DFT results

PET-OMat-S (machine-learned potential) run on ordered Hf0.5Ti0.5VO4 [Imm2, no. 44], +1.6% biaxial strain in the (001) plane finished: energy relative to the unstrained cell = 5.782 meV/atom, mean in-plane stress, positive in tension = 4.728 GPa
GW (G₀W₀@PBE) run on hexagonal GaN finished: computed smallest direct gap = 2.750 eV; vs measured: band gap 3.4 eV (bulk)
WC run on HfTiNbN3 (hafnium titanium niobium nitride) [P3m1, no. 156] finished: volume = 10.5 Å³/atom
r2SCAN meta-GGA run on PtNiCu2 intermetallic [Cm, no. 8] (remark: doubtful) finished: net moment = 0.16 μB/atom
DFT (PBEsol) run on cubic SrTiO3 [Pm-3m], +2% uniaxial strain along [110], other dimensions held finished: hole mass (harmonic mean over directions) = 1.168 m_e, energy relative to the unstrained cell = 4.856 meV/atom, uniaxial stress, positive in tension = 6.435 GPa
DFT (PBE) run on SnSiO4 [I41md], -0.5% uniaxial strain along [001] finished: volume = 10.3 Å³/atom
HSE06 hybrid DFT run on InBP2 [P-4m2, no. 115], +2% biaxial strain in the (001) plane finished: computed band gap = 1.15 eV
DFT-LDA run on ordered GeS0.125Se0.875 [Cm, no. 8] finished: computed smallest direct gap = 0.837 eV
optB88-vdW run on ordered Hf0.25Zr0.75O2 [P2, no. 3] finished: mean electron mass = 1.57 m_e
MACE-MPA-0 (machine-learned potential) run on Li4HfCO6 [C2] (remark: without LO-TO splitting) finished: top optical phonon = 1461 cm-1
DFT (PBE) run on Li2CdSiO4 [C2/m], +2.4% biaxial strain in the (001) plane finished: mean electron mass = 0.40 m_e
r2SCAN meta-GGA run on SnSb (tin antimonide) [P4/mmm, no. 123], -0.75% uniaxial strain along [110] (remark: doubtful) finished: mean Fermi velocity = 12.09 10⁵ m/s
DFT (PBEsol) run on Sb [Im-3m] finished: density = 7.821 g/cm³, mean distance to the nearest neighbour = 3.226 Å, lattice constant a = 3.725 Å, mean distance from the Sb site to its 10 nearest neighbours = 3.326 Å; vs measured: Sb (α, R-3m): density 6697 kg/m³ (298 K)
DFT (PBEsol) run on SnGeSi14 [P-42m], +4.5% uniaxial strain along [001] finished: energy relative to the unstrained cell = 15.01 meV/atom, uniaxial stress, positive in tension = 5.281 GPa
DFT (PBEsol) run on Ba3ZrSn2O9 [P4/mmm], +1.2% biaxial strain in the (001) plane finished: hole mass (harmonic mean over directions) = 1.329 m_e
DFT (PBEsol) run on SmAsO4 [I41/a], -1.2% uniaxial strain along [100] finished: volume = 12.2 Å³/atom
DFT (PBE) run on SrNi2As2 (strontium nickel arsenide) [P4/nmm, no. 129] (remark: doubtful) finished: density of states within about 0.2 eV of the Fermi level = 0.615 states/eV per atom
DFT (PBEsol) run on ordered GaP0.25Sb0.5As0.25 [Pm, no. 6], on the lattice of In4PSb2As finished: mean distance to the nearest neighbour = 2.615 Å, mean distance from the Ga site to its 4 nearest neighbours = 2.709 Å
rev-vdW-DF2 run on Pb3SnSe2Te2 [Pm, no. 6] finished: density = 7.498 g/cm³, mean distance to the nearest neighbour = 3.045 Å, lattice constant a = 4.542 Å, lattice constant b = 4.463 Å, lattice constant c = 12.60 Å, β of the conventional cell = 90.46 °
r2SCAN meta-GGA run on HgAl2S4 (mercury aluminum sulfide) [P-42m, no. 111] finished: computed smallest direct gap = 2.067 eV
DFT (PBE) run on BeAu2 intermetallic [I4/mmm, no. 139] finished: density of states within about 0.2 eV of the Fermi level = 0.248 states/eV per atom, mean Fermi velocity = 11.00 10⁵ m/s
DFT (PBEsol) run on GaBP2 [P3m1] (remark: doubtful: the gap is so narrow that the bands may be inverted) finished: hole mass (harmonic mean over directions) = 0.324 m_e
DFT (PBEsol) run on RhCuAl2 intermetallic [Fm-3m, no. 225] finished: density of states within about 0.2 eV of the Fermi level = 0.349 states/eV per atom, mean Fermi velocity = 8.562 10⁵ m/s
MACE-MPA-0 (machine-learned potential) run on MnSbSe2I [C2/m], +3% biaxial strain in the (001) plane finished: volume = 29.3 Å³/atom; vs measured: unstrained MnSbSe2I (C2/m): volume 27.15 Å³/atom (153 K, diffraction)
PET-OMat-S (machine-learned potential) run on cubic perovskite NaGeI3 finished: energy of formation = -0.66 eV/atom
HSE06 hybrid DFT run on scheelite-type TcAgO4 [I41/a, no. 88], at 3 GPa finished: computed smallest direct gap = 2.672 eV
DFT (PBE) run on anatase (TiO2), -1% uniaxial strain along [110] (remark: without LO-TO splitting) finished: top optical phonon = 610 cm-1; vs measured: unstrained TiO2 (anatase, I41/amd): highest zone-centre phonon 639 cm⁻¹ (powder, Raman)
r2SCAN meta-GGA run on Sn3N4 [P31c] (remark: doubtful) finished: hole mass (harmonic mean over directions) = 1.495 m_e
DFT (PBEsol) run on SrSc2HfO6 (strontium scandium hafnium oxide) [Imm2, no. 44], +1.5% biaxial strain in the (001) plane finished: volume = 12.7 Å³/atom
DFT (PBEsol) run on wurtzite GaSb [P63mc] finished: density = 5.568 g/cm³, mean distance to the nearest neighbour = 2.644 Å, lattice constant a = 4.309 Å, lattice constant c = 7.103 Å, mean distance from the Sb site to its 4 nearest neighbours = 2.647 Å; vs measured: GaSb (F-43m): density 5.619 g/cm³ (single crystal, 293 K)
DFT (PBEsol) run on ordered In0.25Sc0.25Al0.5N [P-42m, no. 111] finished: mean electron mass = 0.27 m_e
DFT (PBEsol) run on MoSTe, free-standing 2D crystal, +2% biaxial strain in its plane (remark: doubtful) finished: electron affinity = 3.62 eV